Simulation summary

CHGNet 0.3.0+D3(BJ) (machine-learned potential) gives ZrMoO5 (#6) (biaxial ε_∥ = -1%, (010) plane) an energy relative to the unstrained cell of 1.828 meV/atom and a mean in-plane stress, positive in tension of -2.334 GPa.
LDA predicts that Nd2PdO4 (#139) has a theoretical band gap of 0.00 eV.
PBE predicts that NiSn4 (Ccce) has a formation energy of -0.09 eV/atom.
As measured, ZnTe (F-43m) has a volume of 28.08 Å³/atom (diffraction). r2SCAN gives rock-salt zinc telluride (#225) a volume of 23.5 Å³/atom.
As measured, unstrained CdBiS2Cl (Pnma) has a volume of 23.76 Å³/atom (293 K, diffraction). PET-OMat-S (machine-learned potential) gives CdBiS2Cl (Pnma) (-3% biaxial strain in the (100) plane) a volume of 24.2 Å³/atom.
PBEsol predicts that Ga3AlN2As2 (#35) has a lattice constant a of 7.113 Å, a lattice constant b of 7.187 Å, a lattice constant c of 5.075 Å, a density of 5.300 g/cm³, a mean distance to the nearest neighbour of 2.100 Å and a shortest distance from N to its first shell of neighbours of 1.957 Å.
PBEsol predicts that Hf3CN2 (#11) has a density of states within about 0.4 eV of the Fermi level of 0.252 states/eV per atom.
PBEsol gives HfMn (#221) a magnetic moment of 0.36 μB/atom.
PBE gives SnSi3 (#115) (biaxial ε_∥ = -3%, (001) plane) an energy relative to the unstrained cell of 18.38 meV/atom and a mean in-plane stress, positive in tension of -4.233 GPa.
PET-OMAD-S (machine-learned potential) predicts that hafnium zirconate (#115) (-1% uniaxial strain parallel to [100]) has an energy relative to the unstrained cell of 0.848 meV/atom and a uniaxial stress, positive in tension of -2.476 GPa.
Experimentally, BP (F-43m) has a smallest direct gap of 4.25 eV (film, photo- and electroreflectance). PBE gives c-boron monophosphide a theoretical smallest direct gap of 3.393 eV.
PBE gives Mo3Os (#223) (fixed Nb3Os cell) a density of states within about 0.2 eV of the Fermi level of 1.228 states/eV per atom.
revPBE+D3(BJ) gives InAlSb2 (P-4m2) a bulk modulus of 50 GPa.
PBEsol predicts that Ti2W3CN4 (P3m1) (-1.5% biaxial strain in the (0001) plane, other dimensions held) has a theoretical band gap of 0.00 eV.
LDA gives NiPdGe2 (#31) (biaxial ε_∥ = -4.5%, (001) plane) a volume of 13.8 Å³/atom.
r2SCAN+rVV10 gives CsFeBr4 (P4/mmm) a largest spin moment on one atom of 3.790 μB.